Calculated properties

| Crystal | Symmetry | System | Theory | Remark | Result | experiment |
|---|---|---|---|---|---|---|
| CuAgIrBr6 | R3 | +2.4% biaxial strain in the (0001) plane | HSE06+D3(BJ) | - | max. atomic spin moment ms 0.340 μ_B | - |
| Ti2WMoC4 | C2/m | - | HSE | - | calculated VBM–CBM gap 0.00 eV | - |
| TiSi3NbC5 | P3m1 | +1% [0001] uniaxial strain, lateral dimensions fixed | GAM | - | DOS within ~0.2 eV of EF 0.299 states/eV per atom; ΔE vs. the undeformed cell 1.124 meV/atom; uniaxial stress σ (positive in tension) 3.715 GPa | - |
| In5GaN3As3 | P3m1 | - | MACE-MPA-0 (machine-learned potential) | - | ΔEf 0.28 eV per atom | - |
| La2CuN3 | Immm | ε_biax = +2.4% in the (100) plane, all other strains zero | GGA-PBEsol | doubtful | spin polarization near EF -20.49 % | - |
| BaBiCuSe3 | Cmcm | - | r²SCAN | - | calculated density 6.652 g/cm³; mean nearest-neighbour (NN) spacing 2.703 angstrom; unit-cell parameter a 4.247 angstrom; lattice parameter b 13.93 angstrom; cell parameter along the c axis 10.92 angstrom; first-shell ⟨d⟩ at the Se site 2.651 angstrom | - |
| Sc2O3 | C2/m | - | HSE | - | calculated VBM–CBM gap 5.51 eV | Sc2O3 (Ia-3): band gap 6.0 eV (approximate) |
| CaAg2S2 | P-3m1 | - | r²SCAN | - | atomic volume 20.7 A^3/atom | - |
| Hf4GaO8 | F-43m | - | HSE | - | DOS within ~0.4 eV of EF 0.205 states/eV per atom | - |
| FeNi5Pd | Imm2 | - | EAM (force field) | - | lowest zone-center optical phonon frequency (negative if imaginary) 67.61 1/cm | - |
| SnGeO4 | Cmmm | +2.4% biaxial strain in the (100) plane, other dimensions held | GGA-PBEsol | - | mh* (harmonic average over directions) 1.445 m₀; ΔE vs. the undeformed cell 19.30 meV/atom; average of the two in-plane principal stresses (tension taken as positive) 11.53 GPa | - |
| CrRh2S4 | Fd-3m | - | vdW-DF2 | without LO-TO splitting | highest Γ-point phonon frequency 287 1/cm | - |
| AgIn3 | Pmmn | - | LDA | doubtful: it includes the strain energy of another functional's geometry | ΔEf 0.03 eV per atom | - |
| BiO2 | C2/c | - | HSE | - | calculated VBM–CBM gap 2.28 eV | optical gap 2.0 eV (at an unstated temperature) |
| Ti2Fe2Rh2SiAl | P-4m2 | - | BEEF-vdW | - | total magnetic moment per atom 0.12 μ_B/atom | - |
| MgAu2SnS4 | P-42m | - | GGA-PBEsol | - | ΔEf -0.40 eV per atom | - |
| L12 Pt3Ag | Pm-3m | - | SCAN | - | calculated VBM–CBM gap 0.00 eV | - |
| kotulskite (palladium monotelluride) | - | - | PET-OMAD-S (machine-learned potential) | - | bulk elastic modulus 109 GPa | - |
| Cs2InBiBr6 | Fm-3m | - | GGA-PBEsol | - | electron effective mass 0.08 m₀ | - |
| Hf3PdSi3 | C2/m | - | r²SCAN | - | first-shell ⟨d⟩ at the Hf site 2.845 angstrom | - |
| TlFeCl6 | R-3 | - | B3PW91 | - | calculated VBM–CBM gap 2.13 eV | - |
| YAgS2 | C2/m | - | LDA | - | electron effective mass 0.84 m₀ | - |
| A-type yttrium sesquioxide | - | -2% uniaxial strain parallel to [11-20] | r²SCAN | - | mh* (harmonic average over directions) 0.945 m₀; ΔE vs. the undeformed cell 1.555 meV/atom; uniaxial stress σ (positive in tension) -1.653 GPa | - |
| Ti2SnN | P6_3/mmc | - | r2SCAN-L | - | DOS within ~0.2 eV of EF 0.766 states/eV per atom | - |
| C6H7FO3 | P1 | 1 GPa | r2SCAN+D3(BJ) | doubtful | mh* (harmonic average over directions) 6.213 m₀ | - |
| RuCo2NiRhAl5 | Amm2 | - | r²SCAN | - | total magnetic moment per atom 0.06 μ_B/atom | - |
| Zn2In3MnS8 | R-3m | - | SevenNet-l3i5 (machine-learned potential) | - | lowest zone-center optical phonon frequency (negative if imaginary) 41.41 1/cm | - |
| Cd2Ge3O8 | C2/m | -1.2% uniaxial strain parallel to [100] | CHGNet 0.3.0 (machine-learned potential) | - | atomic volume 11.9 A^3/atom | - |
| Co2NiAl5 | R-3m | 4.5 GPa | GGA-PBEsol | - | ΔV/V0 -3.555 % | - |
| AlGa3TeSeS2 | P1 | P1 site ordering, fraction of unlike pairs = 50% | r2SCAN+D3(BJ) | - | mh* (harmonic average over directions) 0.466 m₀; ΔE vs. Cm order 14.98 meV/atom | - |
| CdCoF5 | Immm | non-spin-polarized | LDA | doubtful: it includes the strain energy of another functional's geometry | E − E(FM start) -237.7 meV per Co atom | - |
| NaCu3Se2 | R-3m | - | GGA-PBEsol | - | ΔEf -0.30 eV per atom | - |